CaF2-type CoSi2 was studied in LDA, where its average volume per atom equals 12.2 Å3/atom. Experiment gives it a volume of 12.87 Å³/atom (diffraction).